Simulation summary

Within PBE, CaMg3F8 [Immm] is found to have a density of 2.910 g/cm³, a mean distance to the nearest neighbour of 2.042 Å, a lattice constant a of 6.449 Å, a lattice constant b of 6.764 Å, a lattice constant c of 6.932 Å and a mean distance from Mg to its 6 nearest neighbours of 2.049 Å. PtRhTe4 [C2/m] was studied in PBE+D3(BJ), where its density equals 9.432 g/cm³, its mean distance to the nearest neighbour equals 2.651 Å, its lattice constant a equals 12.39 Å, its lattice constant b equals 3.995 Å, its lattice constant c equals 6.933 Å and its β of the conventional cell equals 124.0 °. Within PBE+D3(BJ), CdBrCl [Pmm2] is found to have a density of 4.075 g/cm³, a mean distance to the nearest neighbour of 2.541 Å, a mean distance from Cl to its 2 nearest neighbours of 2.502 Å and a mean distance from Br to its 2 nearest neighbours of 2.618 Å. α-BeI2 [Ibam] was studied in PBE+D3(BJ), where its density equals 4.378 g/cm³, its mean distance to the nearest neighbour equals 2.412 Å, its lattice constant a equals 5.936 Å, its lattice constant b equals 11.27 Å, its lattice constant c equals 5.962 Å and its mean distance from I to its 2 nearest neighbours equals 2.412 Å. In the lab, BeI2 (Ibam) shows a density of 4.325 g/cm³ (orthorhombic, 298 K) and a = 6.025, b = 11.316, c = 6.035 Å (diffraction, on the paper's own axes). ordered Si0.125Ge0.875 [P-43m] was studied in PBEsol, where its density equals 4.932 g/cm³, its mean distance to the nearest neighbour equals 2.434 Å, its lattice constant a equals 5.653 Å, its mean distance from Ge to its 4 nearest neighbours equals 2.452 Å and its mean distance from Si to its 4 nearest neighbours equals 2.420 Å. Within PBEsol, Al3Ga3Sb2As4 [P3m1] is found to have a density of 4.628 g/cm³, a mean distance to the nearest neighbour of 2.493 Å, a lattice constant a of 4.130 Å, a lattice constant c of 20.24 Å, a mean distance from Ga to its 4 nearest neighbours of 2.532 Å and a mean distance from Al to its 4 nearest neighbours of 2.530 Å. Within PBE, SiGe4C3 [P-43m] is found to have a density of 5.043 g/cm³, a mean distance to the nearest neighbour of 2.096 Å, a lattice constant a of 4.888 Å, a mean distance from Si to its 4 nearest neighbours of 2.262 Å and a mean distance from Ge to its 4 nearest neighbours of 2.120 Å. ordered Al0.75Ga0.25N [P63mc] was studied in PBE, where its density equals 3.932 g/cm³, its mean distance to the nearest neighbour equals 1.910 Å, its lattice constant a equals 6.297 Å, its lattice constant c equals 5.084 Å, its mean distance from Ga to its 4 nearest neighbours equals 1.970 Å and its mean distance from Al to its 4 nearest neighbours equals 1.905 Å. chalcopyrite zinc tin phosphide [I-42d] was studied in r2SCAN, where its density equals 4.519 g/cm³, its mean distance to the nearest neighbour equals 2.415 Å, its lattice constant a equals 5.651 Å, its lattice constant c equals 11.33 Å and its mean distance from P to its 4 nearest neighbours equals 2.451 Å. In experiments on ZnSnP2 (I-42d), the density is 4.52 g/cm³ (chalcopyrite, 298 K, X-ray) and a = 5.658, c = 11.29 Å (powder XRD). Within r2SCAN, SnSi9Ge2 [Fmm2] is found to have a density of 3.140 g/cm³, a mean distance to the nearest neighbour of 2.381 Å, a lattice constant a of 9.518 Å, a lattice constant b of 11.80 Å, a lattice constant c of 9.732 Å and a mean distance from Sn to its 4 nearest neighbours of 2.577 Å. Al4PSb2As [Cm] was studied in PBE, where its density equals 3.666 g/cm³, its mean distance to the nearest neighbour equals 2.498 Å, its lattice constant a equals 13.85 Å, its lattice constant b equals 4.187 Å, its lattice constant c equals 7.257 Å and its β of the conventional cell equals 100.1 °. Au9Cd3Sn2Pb [R3] was studied in PBEsol, where its density equals 13.50 g/cm³, its mean distance to the nearest neighbour equals 2.771 Å, its lattice constant a equals 7.954 Å, its lattice constant c equals 17.20 Å, its mean distance from Pb to its 11 nearest neighbours equals 3.119 Å and its mean distance from Sn to its 11 nearest neighbours equals 3.082 Å. Bi4SeS3Cl4 [Pm] was studied in PBE+D3(BJ), where its density equals 6.171 g/cm³, its mean distance to the nearest neighbour equals 2.752 Å, its lattice constant a equals 7.725 Å, its lattice constant b equals 3.999 Å, its lattice constant c equals 10.04 Å and its β of the conventional cell equals 90.70 °. Within PBEsol, Hf3Fe3PbGe2 [P-62m] is found to have a density of 12.31 g/cm³, a mean distance to the nearest neighbour of 2.535 Å, a lattice constant a of 6.406 Å, a lattice constant c of 4.004 Å, a mean distance from Ge to its 9 nearest neighbours of 2.633 Å and a mean distance from Pb to its 9 nearest neighbours of 2.711 Å. InMo [Pm-3m] was studied in PBE, where its density equals 9.605 g/cm³, its mean distance to the nearest neighbour equals 2.871 Å, its mean distance from Mo to its 8 nearest neighbours equals 2.871 Å and its mean distance from In to its 8 nearest neighbours equals 2.871 Å. ordered Si0.875Ge0.125 [P-43m] was studied in PBEsol, where its density equals 2.748 g/cm³, its mean distance to the nearest neighbour equals 2.360 Å, its lattice constant a equals 5.459 Å, its mean distance from Si to its 4 nearest neighbours equals 2.360 Å and its mean distance from Ge to its 4 nearest neighbours equals 2.388 Å. TaTi3 [Fm-3m] was studied in PBE, where its density equals 7.750 g/cm³, its mean distance to the nearest neighbour equals 2.827 Å, its lattice constant a equals 6.528 Å, its mean distance from Ta to its 8 nearest neighbours equals 2.827 Å and its mean distance from Ti to its 8 nearest neighbours equals 2.827 Å. Within PBE, ordered Si0.25Ge0.75O2 [C2] is found to have a density of 3.326 g/cm³, a lattice constant a of 7.205 Å, a lattice constant b of 7.196 Å, a lattice constant c of 7.203 Å, a β of the conventional cell of 90.10 ° and a mean distance from Si to its 4 nearest neighbours of 1.636 Å. Within PBEsol, Ge4ZrNbTi2O16 [I222] is found to have a density of 4.922 g/cm³, a mean distance to the nearest neighbour of 1.907 Å, a lattice constant a of 5.310 Å, a lattice constant b of 9.894 Å, a lattice constant c of 10.61 Å and a mean distance from Zr to its 6 nearest neighbours of 2.064 Å. Within r2SCAN, Ag2Mg4Ga2Se3S5 [P1] is found to have a density of 3.774 g/cm³, a mean distance to the nearest neighbour of 2.379 Å, a lattice constant a of 6.589 Å, a lattice constant b of 6.911 Å, a lattice constant c of 8.209 Å and a mean distance from S to its 4 nearest neighbours of 2.438 Å. ordered Al0.75In0.25N [P-43m] was studied in r2SCAN, where its density equals 4.518 g/cm³, its mean distance to the nearest neighbour equals 1.938 Å, its lattice constant a equals 4.523 Å, its mean distance from Al to its 4 nearest neighbours equals 1.913 Å and its mean distance from In to its 4 nearest neighbours equals 2.110 Å. Ga2Sc3AlB2N8 [C2] was studied in PBE, where its density equals 4.246 g/cm³, its mean distance to the nearest neighbour equals 1.767 Å, its lattice constant a equals 6.687 Å, its lattice constant b equals 7.777 Å, its lattice constant c equals 6.542 Å and its β of the conventional cell equals 90.28 °. MgCdZn6O8 [Imm2] was studied in PBE, where its density equals 5.057 g/cm³, its mean distance to the nearest neighbour equals 1.985 Å, its lattice constant a equals 6.666 Å, its lattice constant b equals 7.960 Å, its lattice constant c equals 8.132 Å and its mean distance from Mg to its 4 nearest neighbours equals 1.994 Å. Si2GeN4 [P21/m] was studied in PBEsol, where its density equals 3.958 g/cm³, its mean distance to the nearest neighbour equals 1.748 Å, its lattice constant a equals 7.742 Å, its lattice constant b equals 2.965 Å, its lattice constant c equals 7.774 Å and its β of the conventional cell equals 119.6 °.